DFT results

Crystal & Symmetry & Case & experiment & Functional & Remark & Result \\
\hline
the gas-phase ion-pair formation e⁻ + GaMe2(OH2) → GaMe(OH2)⁺ + CH3⁻ + e⁻ & - & - & - & PBE0-D3(BJ)//ωB97X-D3(BJ) & not checked against measurements & thermochemical threshold energy at 0 K 8.47 eV \\
hydroxylated (0001) surface of α-Al$_2$O$_3$ with a bridging OH density of 15.3 nm⁻² & - & reaction O-H* + WF6 → O-WF5* + HF (first ligand exchange), 1.37 nm² cell & - & RPBE//r2SCAN+rVV10 & not checked against measurements & adsorption energy before reaction (negative if bound) 0.63 eV; reaction energy (from the separated reactants to the separated products) 0.17 eV; reaction energy (from the separated reactants to the separated products, at the best site found) 0.14 eV; reaction energy (from the separated reactants to the adsorbed products, before desorption) -0.20 eV; desorption energy of the gaseous product 0.37 eV \\
PdAl & P2$_1$3 & antisite disorder, long-range order parameter 0.75, where 1 is ordered and 0 random & - & r2SCAN on PBEsol geometries & - & density of states at the Fermi level 0.28 states/(eV atom); energy above the perfect crystal 0.174 eV/atom \\
NaCl-type MgO with 1 Be substituted for Mg per 16 formula units & - & (111) film at 0% biaxial strain, space group R3m & - & HSE06 on r2SCAN+rVV10 geometries & not checked against measurements & calculated band gap 6.5 eV \\
IrSi & Pnma & (001)-oriented surface, outer planes as cut: Ir/Ir/Si/Si at depths of 0.0/0.6/1.4/2.3 Å, axes: 5.6 × 3.3 × 6.3 Å & IrSi (Pnma): work function 5.08 eV (photoemission in UHV) & optB88-vdW//rev-vdW-DF2 & not checked against measurements & work function 5.1 eV \\
amorphous indium gallium zinc oxide with an atomic ratio of In:Ga:Zn = 2:1:1 & - & Zn atom (bonded to 4 O; 2.71 Å from the defect) at interstitial H (charge -1; as a hydroxyl; nearest metals In at 2.6 Å, Zn at 2.6 Å, In at 2.6 Å, In at 2.6 Å and Zn at 2.7 Å) & - & HSE06 on r2SCAN geometries & such values missed their lab check; a learned potential made the glass; it may ionize in a larger cell; metals trap two of the electrons, and in HSE06 such forms are almost never as stable as charge +1 & quadrupole coupling C_Q of ⁶⁷Zn 18.4 MHz \\
gas-phase reaction GaCl2 → GaCl + Cl & - & - & - & r2SCAN-D4//PBE0-D3(BJ) & not checked against measurements & bond dissociation enthalpy at 298 K 218.3 kJ/mol \\
interstitial nitrogen impurity just beneath the (10$\bar{1}$0) face of ruthenium & - & 1.4 N atoms/nm², most stable site up to 2.15 Å deep & - & rev-vdW-DF2 & - & vibrational frequency of N in the fixed host (lowest of three modes) 257 cm⁻¹; vibrational frequency of N in the fixed host (middle of three modes) 451 cm⁻¹; vibrational frequency of N in the fixed host (highest of three modes) 722 cm⁻¹ \\
180° ferroelectric domain wall parallel to (110) in the polar orthorhombic (Pca2_1) phase of ZrO$_2$ & - & with the tetragonal pattern reversed and the polar layers shifted by half a cell & - & PBEsol & not checked against measurements; the cell's two walls differ & wall energy 414.5 mJ/m²; barrier for the whole wall to move one step (with oxygen staying in its cation tetrahedron) 213.8 mJ/m² \\
HF adsorbed on Mo(110) precovered with 7.1 F per nm² & - & 1.12 nm² cell & - & rev-vdW-DF2 & the layer rearranges into a higher form than its reference, and a lower one may exist; an adsorbed state may be short-lived & net Bader charge on the adsorbate -0.01 e; work function change on adsorption -0.20 eV; highest harmonic wavenumber of the adsorbate 2701 cm-1 \\
W(110) (clean surface) & - & reaction HfCp(NMe2)3 → C11H22HfN3* + H* (by C-H scission; HfCp(NMe2)3 = (cyclopentadienyl)tris(dimethylamido)hafnium) at a full inhibitor layer of acetylacetone (enol) (bound by Hacac → C5H7O2* + ½ H2; 2.7 per nm²), 1.48 nm² cell, gas at 10 Pa & - & transition-state theory on r2SCAN+rVV10 & not checked against measurements; with estimated vibrations & Arrhenius activation energy of the reaction from the adsorbed state (250 °C) 2.28 eV; log10 of the prefactor of the reaction from the adsorbed state in s⁻¹ (250 °C) 8.2; log10 of the rate constant of the reaction from the adsorbed state in s⁻¹ (250 °C) -13.8; log10 of the reaction probability per collision (250 °C) -26.1 \\
gaseous SiF & - & name: fluorosilylidyne radical & - & CCSD(T)//ωB97X-D3(BJ) & - & adiabatic ionization energy 7.36 eV; adiabatic electron affinity 0.83 eV \\